Simulation summary

Task: estimate the PBE+D3(BJ) result for TaWS2Se2 (P3m1) (under biaxial strain of +1.5% in the (0001) plane).
Answer: a 3.339 Å, lattice parameter c 12.30 Å, ρ 8.204 g/cm^3, average distance from each atom to its closest neighbor 2.491 Å, d_min(S–first shell) 2.437 Å and distance from sulfur to the furthest atom in its first coordination sphere 2.461 Å

Q: What does DFT-PBE give for chromium iron boride (Cr6Fe6B) (Fd-3m)?
A: The a is 10.44 Å.

Task: estimate the DFT-PBE result for tantalum niobium vanadium nitride (TaNb2V2N5) (R3m) (pressure: 2 GPa).
Answer: a 3.037 Å, lattice parameter c 37.29 Å, ρ 9.011 g/cm^3, average distance from each atom to its closest neighbor 2.134 Å, d_min(Ta–first shell) 2.168 Å and distance from tantalum to the furthest atom in its first coordination sphere 2.171 Å

Task: estimate the DFT-PBE result for indium aluminum oxide (InAlO3) (Cm) (uniaxial strain ∥ [001]: -2.25%).
Answer: a 12.33 Å, b 3.132 Å, lattice parameter c 6.324 Å, ρ 5.377 g/cm^3, average distance from each atom to its closest neighbor 1.915 Å and d_min(Al–first shell) 1.821 Å

Task: estimate the DFT-PBE result for HfWO4 (Pc).
Answer: a 5.063 Å, b 5.069 Å, lattice parameter c 5.331 Å, ρ 10.59 g/cm^3, average distance from each atom to its closest neighbor 2.059 Å and β (conventional cell) 102.2 deg

Task: estimate the DFT-PBEsol result for calcium tungsten oxide (Ca3WO6) (R-3) (pressure: 16 GPa).
Answer: a 9.051 Å, lattice parameter c 10.46 Å, ρ 5.372 g/cm^3, average distance from each atom to its closest neighbor 1.989 Å, d_min(O–first shell) 1.903 Å and distance from oxygen to the furthest atom in its first coordination sphere 1.911 Å

Task: estimate the DFT (r2SCAN) result for Zn4TeSSe2 (P3m1) (-2% biaxial strain in the (0001) plane).
Answer: a 3.956 Å, lattice parameter c 40.18 Å, ρ 5.299 g/cm^3, average distance from each atom to its closest neighbor 2.418 Å, d_min(Te–first shell) 2.542 Å and distance from tellurium to the furthest atom in its first coordination sphere 2.630 Å

Q: What does DFT-PBE give for rutile TiO2 (P42/mnm) (at 6 GPa)?
A: The a is 4.594 Å, the lattice parameter c is 2.953 Å, the ρ is 4.255 g/cm^3, the average distance from each atom to its closest neighbor is 1.950 Å, the d_min(Ti–first shell) is 1.950 Å and the distance from titanium to the furthest atom in its first coordination sphere is 1.975 Å.
In the lab, TiO2 (rutile, P42/mnm) at ambient pressure shows a = 4.594 Å and a density of 4.26 g/cm³ (specific gravity).

Q: What does DFT-PBE give for intermetallic FePt2Ni (P4/mmm) (pressure: 1.5 GPa)?
A: The a is 3.856 Å, the lattice parameter c is 3.673 Å, the ρ is 15.35 g/cm^3, the average distance from each atom to its closest neighbor is 2.663 Å, the d_min(Ni–first shell) is 2.663 Å and the distance from nickel to the furthest atom in its first coordination sphere is 2.726 Å.
Experiment gives FePt2Ni (ferronickelplatinum, P4/mmm) at ambient pressure a = 3.871, c = 3.635 Å and a density of 15.39 g/cm³.

Q: What does DFT-PBE give for kesterite Cu2ZnSnS4?
A: The a is 5.470 Å, the lattice parameter c is 10.94 Å, the ρ is 4.460 g/cm^3, the average distance from each atom to its closest neighbor is 2.345 Å and the minimum distance from Sn to any other atom is 2.470 Å.
In the lab, it shows a = 5.427, c = 10.84 Å (kesterite) and a density of 4.49 g/cm³ (tetragonal).

Q: What does DFT-PBEsol give for ordered Si0.5Sn0.5 (P6_3mc)?
A: The a is 4.225 Å, the lattice parameter c is 6.964 Å, the ρ is 4.529 g/cm^3 and the average distance from each atom to its closest neighbor is 2.592 Å.

Task: estimate the DFT-PBE result for cesium potassium chromium arsenide (CsKCr4As4) (C2/m) (pressure: 1 GPa).
Answer: a 16.67 Å, b 3.781 Å, lattice parameter c 6.667 Å, ρ 5.478 g/cm^3, average distance from each atom to its closest neighbor 2.608 Å and d_min(As–first shell) 2.420 Å

Q: What does PBE+U give for CrMnO3F2 (Cmcm)?
A: The a is 3.325 Å, the b is 10.69 Å and the lattice parameter c is 10.47 Å.

Q: What does DFT-PBE give for Ni3HgC (Pm-3m)?
A: The a is 3.880 Å, the ρ is 11.05 g/cm^3 and the average distance from each atom to its closest neighbor is 2.101 Å.

Task: estimate the DFT-PBE result for intermetallic TiNbCo4Al2 (P-4m2) (under biaxial strain of +1% in the (001) plane).
Answer: a 3.600 Å, lattice parameter c 8.021 Å, ρ 6.876 g/cm^3, average distance from each atom to its closest neighbor 2.546 Å, d_min(Co–first shell) 2.546 Å and distance from cobalt to the furthest atom in its first coordination sphere 2.727 Å

Q: What does DFT-PBEsol give for ordered Sn0.25Ge0.75O2 (Cmmm)?
A: The a is 6.336 Å, the b is 6.427 Å, the lattice parameter c is 5.953 Å, the ρ is 6.364 g/cm^3 and the average distance from each atom to its closest neighbor is 1.909 Å.